rhombohedral BaCu<sub>2</sub>Ga [R-3m, #166] by DFT (r2SCAN) => mean specific surface energy of the Wulff polyhedron 0.82 J m⁻², fractional area of the dominant set of symmetry-equivalent faces on the Wulff polyhedron 28 %, equilibrium crystal shape (ECS) flatness 1.1, elongation of the equilibrium morphology 1, particle sphericity from the Wulff construction 0.95, formation energy ΔE<sub>f</sub> for a 5 nm crystallite -0.106 eV per atom
triclinic Cd<sub>16</sub>ReSi<sub>15</sub>N<sub>32</sub> [P1, #1] by DFT (r2SCAN) (remark: the magnetic order is undecided) => net magnetic moment μ 0.02 Bohr magnetons per atom
Pt4Cu3Al [I4/mmm], (114) surface by the study of adsorption in HSE06+D4 (starting from r²SCAN's structures) => energy of adsorption of sulfur from D4-corrected HSE06 -1.64 eV
monoclinic GeNbTe<sub>6</sub>(201) slab [C2/m, #12] by r²SCAN+D4 => surface energy γ 0.21 J m⁻²
rhombohedral NaBO<sub>2</sub> [R-3c, #167] by r²SCAN (on a learned potential's structures, which DFT didn't relax again where its forces were small, with any size correction from that potential's own relaxations) => diffusion barrier of interstitial copper along the most favourable path 0.465 eV
rhombohedral BiFeO<sub>3</sub> [R-3, #148] by r²SCAN+U => bulk modulus B<sub>0</sub> 35 GPa; vs experiment: BiFeO3 (R3c): bulk modulus 100 GPa (powder, synchrotron XRD in a diamond anvil cell at room temperature)
monoclinic Li<sub>3</sub>Sc(BO<sub>3</sub>)<sub>2</sub> [P2<sub>1</sub>/c, #14] by SCAN => net magnetic moment μ 0.00 Bohr magnetons per atom
Ruddlesden-Popper Sr3Fe2O6 [I4/mmm], neutral O vacancy by r²SCAN+U => E<sub>vac</sub> (most electronegative element) 4.16 eV, ΔM<sub>tot</sub> per vacancy 0.00 Bohr magnetons
tetragonal NaPrO<sub>2</sub> [I4<sub>1</sub>/amd, #141] by DFT (r2SCAN) => heat of formation -2.81 eV per atom
triclinic ordered CuIn<sub>0.5</sub>Al<sub>0.5</sub>SeS(010) slab [P1, #1] by DFT (r2SCAN) => surface energy γ 0.46 J m⁻²
Zr3P [P42/n], (111) surface by DFT-PBEsol => electron work function 3.67 eV
monoclinic La<sub>2</sub>Y<sub>3</sub>Pt<sub>4</sub>(100) slab [P2<sub>1</sub>/c, #14] by DFT (r2SCAN) => electron work function 3.23 eV
rhombohedral Ti<sub>2</sub>TaMo<sub>2</sub>(20-25) slab [R-3m, #166] by DFT (r2SCAN) => electron work function 3.61 eV
orthorhombic AgInTeSe [I2<sub>1</sub>2<sub>1</sub>2<sub>1</sub>, #24] by DFT (r2SCAN) => volume 30.9 Å^3/atom
triclinic KMo<sub>2</sub>SbO<sub>8</sub> [P-1, #2] by DFT (r2SCAN) => heat of formation -2.03 eV per atom
InGaTe3 [Cc], (010) surface by the study of adsorption in HSE06 (starting from r²SCAN+rVV10's structures) => adsorption energy E<sub>ads</sub> of NH<sub>3</sub> calculated with the HSE06 hybrid functional -1.07 eV